Compound, Space group, System, Method, Remark, Result, experiment
rhombohedral Ti3C, No. 167, lattice fixed to that of Ti3O, PBEsol, without LO-TO splitting, highest optical phonon frequency at Γ 676 cm-1, -
Be2STe, I-42d, -, HSE06, -, theoretical lowest direct bandgap 2.990 eV, -
In2Ga3P3Bi2, R3m, -, PET-MAD-S 1.6 (machine-learned potential), -, V/N 27 Å3/atom, -
tetragonal RuCuAg2, No. 99, -, SCAN+rVV10, -, V/N 15 Å3/atom, -
monoclinic GaBi2O4F, No. 12, -, r2SCAN+D3(BJ), without LO-TO splitting, highest optical phonon frequency at Γ 546 cm-1, -
tetragonal GaAlIn2Se4, No. 121, lattice fixed to that of In2AlGaTe4, GW (G0W0@HSE06), -, theoretical lowest direct bandgap 1.213 eV, -
CePdSb, P63/mmc, -, r2SCAN, -, V/N 25 Å3/atom, -
Ca3Ag2Zn, Cmmm, -, r2SCAN, -, V/N 25 Å3/atom, -
rhombohedral AlAu2NaF6, No. 148, -, r2SCAN+rVV10, -, theoretical lowest direct bandgap 1.272 eV, -
CaCdCu4O6, Pmm2, -1.5% biaxial strain in the (100) plane, PBEsol, -, V/N 12 Å3/atom, -
hexagonal CsBC, No. 187, -, PBEsol+D3(BJ), -, compression modulus 119 GPa, -
Mo3WO12, P1, -1.5% biaxial strain in the (001) plane, r2SCAN, doubtful: two programs disagree under PBEsol, shortest W–neighbor distance in the first coordination shell 1.734 angstrom; longest W–neighbour distance in the first coordination sphere 2.305 angstrom, -
rhombohedral GaYN2, No. 160, lattice fixed to that of ScGaN2, PBEsol, -, lowest Γ-point phonon frequency excluding acoustic modes (imaginary reported as negative) -64.21 cm-1, -
orthorhombic Al2Fe2Re3Cr, No. 69, -, HSE06, -, compression modulus 275 GPa, -
tetragonal ZnTi2Ge, No. 139, -, LDA, -, average DOS within approximately ±0.2 eV of the Fermi level 0.673 states/eV per atom; average Fermi velocity 3.498 10⁵ m/s, -
orthorhombic V5Ta, No. 65, -, PBEsol, -, "average DOS within approximately ±0.2 eV of the Fermi level 1.617 states/eV per atom; Hill-averaged shear modulus G_H 39.99 GPa; Young's modulus E in the Hill approximation 112.3 GPa; Drude ħω_p (rms average over x, y and z) 6.439 eV; orientation-averaged ρλ product 4.569 10⁻¹⁶ Ω m²; Poisson's ratio (Hill) 0.405", -
rhombohedral SnCdPb2Te4, No. 166, -, LDA, -, V/N 30 Å3/atom, -
FrCsTiCl6, F-43m, -, r2SCAN, doubtful: two programs disagree under PBEsol, V/N 32 Å3/atom, -
orthorhombic CuYBaS3, No. 63, -, optPBE-vdW, -, theoretical electronic band gap 1.3 eV, -
tetragonal Mg2BaGe2, No. 139, -, HSE03+SOC, -, theoretical electronic band gap 0.0 eV, -
monoclinic NiP2, -, "biaxial ε_∥ = -1.5%, (010) plane", HSE06, "doubtful: the step to a band edge, which was taken from another method's bands, may not hold here", theoretical electronic band gap 0.9 eV, "unstrained NiP2 (monoclinic, C2/c): band gap = 0.5 eV (polycrystal, thermal gap extrapolated to 0 K, resistivity vs temperature)"
trigonal ordered ZnSe0.625Te0.375, No. 156, -, PET-OMAD-S (machine-learned potential), without LO-TO splitting, highest optical phonon frequency at Γ 231 cm-1, -
tetragonal In3P2Bi, No. 119, -, TM, -, formation energy from the elements 0.0 eV per atom, -
Sr2YAgF8, I4/mmm, -, MS0, -, effective mass of electrons 0.63 mₑ, -
monoclinic TiMg2O4, No. 12, -, r2SCAN, -, V/N 12 Å3/atom, -
Sc2SSe2, Immm, -, mBEEF, -, effective mass of electrons 0.56 mₑ, -
VRuRhPt, Pmmm, -, PET-OMAD-S (machine-learned potential), without LO-TO splitting, highest optical phonon frequency at Γ 226 cm-1, -
cubic AlZnRh2, No. 225, "under uniaxial strain of +2% in the [001] direction, other dimensions fixed", r2SCAN, -, avg. NN distance r_NN 2.596 angstrom; shortest Al–neighbor distance in the first coordination shell 2.596 angstrom; longest Al–neighbour distance in the first coordination sphere 2.596 angstrom, -
monoclinic GeSn4C, No. 8, pressure: 4.5 GPa, HSE06, -, lowest Γ-point phonon frequency excluding acoustic modes (imaginary reported as negative) 23.63 cm-1, -
Fr2LuAgBr6, Fm-3m, -, HSE06, -, theoretical electronic band gap 4.3 eV, -
monoclinic AlCuAg, No. 9, -, HSE06, -, theoretical electronic band gap 0.0 eV, -
trigonal Se, No. 152, applied [11-20]–[0001] shear of +0.75%, HSE06+D3(BJ), -, theoretical lowest direct bandgap 1.211 eV, unstrained Se (P3221): smallest direct gap = 1.95 eV (at an unstated temperature)